At the PET-OMat-S (machine-learned potential) level, Cs2CdHgBr6 (Fm-3m) shows an E_f of -1.2 eV per atom.
At the DFT-PBE level, LaCuGe (P63/mmc) (remark: doubtful: it includes the strain energy of another functional's geometry) shows an E_f of -0.6 eV per atom.
According to DFT (LDA), Ga3Se2S (Cm) (remark: doubtful: it includes the strain energy of another functional's geometry) has an E_f of -0.6 eV per atom.
At the DFT-PBE level, TiTaO4 (P21/c) shows an E_f of -2.8 eV per atom.
According to DFT-r2SCAN, AgBiCrMoO8 (I-4) (remark: doubtful: it includes the strain energy of another functional's geometry) has an E_f of -1.7 eV per atom.
At the DFT-PBEsol level, Ge2Sb2S5 (Cm) shows an E_f of -0.2 eV per atom.
At the DFT (LDA) level, Al2CS (R3m) shows an E_f of 0.0 eV per atom.
According to DFT-PBE, PdNiSi2 (P21/m) (remark: doubtful: it includes the strain energy of another functional's geometry) has an E_f of -0.4 eV per atom.
At the LAK level, SiGeO4 (C2221) shows an E_f of -2.4 eV per atom.
At the DFT-r2SCAN level, Ag3NbO4 (C2/c) (remark: doubtful: it includes the strain energy of another functional's geometry) shows an E_f of -1.3 eV per atom.
According to PET-OMat-S (machine-learned potential), TaNbCo6 (P4/mmm) has an E_f of -0.2 eV per atom.
At the SevenNet-0 (machine-learned potential) level, Ti3Nb (I4/mmm) shows an E_f of 0.0 eV per atom.
According to PBE+D3(BJ), Ge3N4 (P31c) (remark: doubtful: it includes the strain energy of another functional's geometry) has an E_f of -0.1 eV per atom. In the lab, Ge3N4 (phase not stated) shows a formation enthalpy of -15.1 kcal/mol, or -0.0935 eV/atom (298 K).
According to r²SCAN+rVV10, 3R-MoTe2 (R3m) has an E_f of -0.3 eV per atom. In experiments on MoTe2 (P21/m), the formation enthalpy is -84 kJ/mol (powder, 298.15 K, quoted from O'Hare and Hope).
At the DFT-PBEsol level, Ta6NbC7 (R-3m) shows an E_f of -0.7 eV per atom.
According to DFT-PBE, CuPt-ordered Ga0.5Al0.5As (remark: doubtful: it includes the strain energy of another functional's geometry) has an E_f of -0.4 eV per atom.